Computed values

[HSE06 hybrid DFT] Ba4AsCl5 (Immm): theoretical bandgap = 2.2 eV
[DFT (PBE)] CaLa2Co6 (I41/amd): ΔE_f = 0.0 eV atom⁻¹
[r2SCAN+D4] ZrCl3 (Cmcm): magnetic moment = 0.2 μB per atom
[r2SCAN+rVV10] CsCuWSe4 (I-4): mean atomic volume = 29 Å^3/atom
[HSE06 hybrid DFT] RbMn2AsS (Pnma): theoretical bandgap = 2.1 eV
[r2SCAN meta-GGA] TiSBr (P21/m): magnetic moment = 0.0 μB per atom
[r2SCAN meta-GGA] Lu4W3Mo3O24 (P21212): ΔE_f = -2.8 eV atom⁻¹
[r2SCAN+U] LiNiCr(BO3)2 (R3): ΔE_f = -2.2 eV atom⁻¹
[DFT (PBE)] MgNiGa2 (Cmcm): volumetric mass density = 5.83 g/cm^3, E_hull (compound itself excluded from the hull) = -27 meV/atom, energy of cohesion = 3.21 eV atom⁻¹, density of states at the Fermi level = 0.36 per eV per atom
[HSE06 hybrid DFT] KB2PO6 (P1): theoretical bandgap = 8.4 eV
[r2SCAN+U] PbFe2V2O8F2 (C2/m): volumetric mass density = 4.87 g/cm^3, E_hull (compound itself excluded from the hull) = 19 meV/atom
[r2SCAN+rVV10] Na4P2S6 (C2/m): volumetric mass density = 2.17 g/cm^3, E_hull (compound itself excluded from the hull) = -46 meV/atom, energy of cohesion = 3.52 eV atom⁻¹
[r2SCAN meta-GGA] Zr5AlSn3 (P63/mcm): magnetic moment = 0.0 μB per atom
[optB86b-vdW] Na4PdSe3 (Immm): mean atomic volume = 23 Å^3/atom
[r2SCAN+rVV10 fit to orders, mean field] K2AgFeBr6 (P21/c), transition: Néel: T_N^MF (total-energy mapping) = 116 K
[DFT (PBE)] ZrGeAs (P4/nmm): volumetric mass density = 6.92 g/cm^3, E_hull (compound itself excluded from the hull) = 35 meV/atom, energy of cohesion = 5.04 eV atom⁻¹, density of states at the Fermi level = 0.34 per eV per atom
[r2SCAN meta-GGA] Re3MnC (P3m1): ΔE_f = 0.1 eV atom⁻¹
[DFT (PBE)] polar LiOsO3: volumetric mass density = 8.13 g/cm^3, E_hull (compound itself excluded from the hull) = -49 meV/atom, energy of cohesion = 5.23 eV atom⁻¹, density of states at the Fermi level = 0.09 per eV per atom
[PBEsol+DMFT at 600 K with no U on the anions] SrVHO2 (P4/mmm), double counting: following, kelvin: 600: percentage of magnetic-ion-derived states at the poorer edge of the DMFT gap E_g, reported as 0 if E_g is zero or set by a wide band = 0.0 %
[r2SCAN+rVV10] Cs2AuGaCl6 (I4/mmm), ISPIN = 1: theoretical bandgap = 1.7 eV
[r2SCAN meta-GGA] Ce2U4Co9B4 (P6/mmm): highest magnetic moment on any atom = 0.97 μB, magnetisation μ_0M = 0.22 T, ferromagnetic stabilization energy relative to the lowest competing magnetic order = 5.5 meV per magnetic atom
[r2SCAN meta-GGA] SrAg2O4 (I41/a): O2 release energy = 1.08 eV per molecule, first-stage gravimetric O2 release capacity = 4.4 %
[DFT (PBEsol)] BaAg2SnSe4 (I222): mean atomic volume = 27 Å^3/atom [experiment: volume 27.81 Å³/atom (298 K, diffraction)]
[r2SCAN meta-GGA] EuAgBi (P63mc): mean atomic volume = 28 Å^3/atom [experiment: EuAgBi (P63/mmc): volume 27.94 Å³/atom (diffraction)]
[r2SCAN+rVV10] Hf3S (I-4): volumetric mass density = 12.71 g/cm^3, E_hull (compound itself excluded from the hull) = 111 meV/atom, energy of cohesion = 6.57 eV atom⁻¹, density of states at the Fermi level = 0.63 per eV per atom
[r2SCAN meta-GGA] brannerite-type CuV2O6 (C2/m): magnetic moment = 0.0 μB per atom
[r2SCAN+U] Rb2MgVF6 (Fm-3m): ΔE_f = -3.3 eV atom⁻¹
[DFT (PBE)] La2MnPdO6 (P21/c): highest magnetic moment on any atom = 2.40 μB, magnetisation μ_0M = 0.26 T, magnitude of the spin polarization at the Fermi level = 19 %, ferromagnetic stabilization energy relative to the lowest competing magnetic order = 3 meV per magnetic atom
[r2SCAN, static, by perturbation theory] Pb2ZnWO6 (Cm): static powder SHG coefficient = 4.13 pm/V, max. static d_eff (all polarizations parallel) = 5.50 pm/V
[r2SCAN+U] Y2Mn6O9 (P-31m): volumetric mass density = 5.13 g/cm^3, E_hull (compound itself excluded from the hull) = 90 meV/atom
[r2SCAN meta-GGA] Ra2PbFeO6 (P4mm): theoretical bandgap = 0.0 eV
[G0W0@r2SCAN (with r2SCAN's spin-orbit coupling added)] cubic perovskite RbMgF3: theoretical minimum direct band gap (G0W0+SOC) = 12.34 eV, theoretical energy difference between the lowest direct and fundamental quasiparticle gaps (G₀W₀ including spin–orbit coupling) = 0.12 eV